Simulation summary

Compound & Symmetry & System & experiment & Functional & Remark & Result \\
\hline
B2 RhTi & Pm-3m & geometry optimized at the r²SCAN level & - & r²SCAN+SOC + Boltzmann transport with a constant mean free path & the same calculation in r2SCAN missed its lab check; the lattice has imaginary phonons at 295 K in one or more functionals & single-band carrier concentration at 295 K from the absolute value of the mean R$_{H}$ 6.73 ×10²² cm⁻³; Hall mobility at 295 K normalized to a 1 nm mean free path 1.69 cm² V⁻¹ s⁻¹ \\
cyclo-C(CH$_{2}$CH$_{3}$)(SiH$_{3}$)CHCHCHCH/CoSi$_{2}$(110) (Co/Si termination) & - & - & - & rev-vdW-DF2 & this method missed its lab check & adsorption energy E$_{ads}$ (negative = bound) -1.55 eV; ΔE$_{form}$ with CH$_{4}$, SiH$_{4}$ and H$_{2}$ gases as the energy reference 5.67 eV \\
Pd$_{2}$YSi$_{2}$ & I4/mmm & - & a = 4.128, c = 9.857 Å (powder, X-ray diffraction) & DFT (r2SCAN) & - & lattice parameter a 4.135 angstrom; lattice parameter c 9.926 angstrom \\
polar Pca2₁ phase of Hf$_{0.5}$Zr$_{0.5}$O$_{2}$ with 9.38 cat.% Mg and compensating vacancies on 4.69% of O sites & - & fully relaxed, one Zr$_{15}$Hf$_{14}$Mg$_{3}$O$_{61}$ special quasirandom structure (SQS), single-domain, x_1 along the long axis and x_3 along P, with P referenced to fluorite & - & DFT (r2SCAN) & not checked against measurements & second-order elastic constant C44 65 GPa; second-order elastic constant C55 59 GPa; second-order elastic constant C66 86 GPa \\
a-In–Ga–Zn–O with cation ratio In:Ga:Zn = 1:4:1 & - & Zn atom (bonded to 5 O; 3.78 Å from the defect) at an O vacancy (charge +2; the missing O was bonded to 2 In and 1 Ga; nearest metals Ga at 2.2 Å, In at 2.5 Å, In at 2.6 Å, Ga at 3.1 Å and In at 3.4 Å) & - & DFT (r2SCAN) & such values missed their lab check; a learned potential made the glass & ⁶⁷Zn quadrupole coupling constant (C_Q) 14.5 MHz; electric field gradient asymmetry parameter 0.61 \\
α-cristobalite SiO$_{2}$(101) with an F coverage of 4.9 nm⁻² & - & ligand transfer F* + SiCl3(CH3) → Cl* + SiFCl2(CH3), which hands Cl to a top Si atom (originally bonded to 3 O and 1 F), in-plane supercell area: 1.63 nm2 & - & rev-vdW-DF2//r²SCAN+rVV10 & r2SCAN+rVV10 missed its lab check on barriers & forward activation barrier starting from the adsorbed reactant 1.97 eV; E$_{TS}$ relative to the separated reactants 1.66 eV; reverse barrier from the adsorbed products 1.88 eV; effective barrier including desorption, defined as the largest rise from any state to a later state 1.97 eV \\
H-Si(100) surface (2×1, 1 H on each dimer atom) & - & etch step (*Si)2(*SiH)CF + HF(g) → (*Si)2CHF + *SiHF (HF breaking the C-Si dimer bond; C in place of the reacting Si atom), lateral cell size: 1.18 nm² & - & HSE06-D3(BJ)//r²SCAN+rVV10 & r2SCAN+rVV10 missed its lab check on barriers & E(TS) − E(adsorbed reactants) 1.75 eV; E$_{TS}$ (relative to separated reactants) 1.50 eV; reverse activation energy 3.60 eV \\
a single Ir adatom at a close-packed step of Mo(110) & - & - & - & transition-state theory on PBEsol with r²SCAN+rVV10's prefactor & the same calculation in r2SCAN+rVV10 missed its lab check on barriers & single-path rate of terrace migration by hopping at 25 °C 0.0032 s⁻¹; single-path rate of terrace migration by hopping at 100 °C 2.7 s⁻¹; single-path rate of terrace migration by hopping at 250 °C 5900 s⁻¹; single-path rate of terrace migration by hopping at 400 °C 420000 s⁻¹ \\
polar Pca2₁ phase of Hf$_{0.5}$Zr$_{0.5}$O$_{2}$ with 6.25 cat.% Y and compensating vacancies on 1.56% of O sites & - & Hf$_{15}$Zr$_{15}$Y$_{2}$O$_{63}$ SQS (one configuration), (001) film, in-plane strain +1% biaxial, single domain, long axis labelled 1, polarization axis labelled 3 with its sense taken from the fluorite parent & - & DFT (r2SCAN) & not checked against measurements & clamped-film piezoelectric coefficient d$_{33}$,f along the film normal -4.29 pm/V \\
a-InGaZnO$_{4}$ cooled at a rate of 3 × 10¹² K/s & - & O atom (bonded to 3 In and 1 Zn; 3.21 Å from the defect) at interstitial H (charge -1; as a hydroxyl; nearest metals Ga at 2.4 Å, Zn at 2.5 Å, Zn at 2.6 Å, In at 2.7 Å and In at 2.8 Å) & - & DFT (r2SCAN) & such values missed their lab check; a learned potential made the glass; metals trap two of the electrons, and in HSE06 such forms are almost never as stable as charge +1; includes a lasting rearrangement of the glass & ¹⁷O QCC (C_Q) 1.66 MHz; electric field gradient asymmetry parameter 0.68 \\
monoclinic HfO2 & P21/c & Co on Hf's site, charge +1, spin 1, about C1 symmetry, nucleus: O with 1 Co at 1.83 Å and 2 Hf at 2.11 to 2.16 Å, 1.83 Å from the atom with the most spin & - & hybrid DFT (HSE06) & a lower, rearranged state exists; the ground state is unsure & N$_{p}$↑ − N$_{p}$↓ in the atom's PAW sphere 0.019 electrons \\
m-ZrO$_{2}$ (010) slab in vacuum (P21/c, 6 cation layers) & - & 1×2 in-plane supercell, unpassivated & - & one-shot HSE06 on r²SCAN+rVV10 orbitals and geometries & not checked against measurements; the k-mesh can miss a band edge & two-surface average ionization energy (IE) 8.91 eV; χ (mean of both faces) 3.69 eV; calculated E$_{gap}$ (counting any surface states) 5.22 eV \\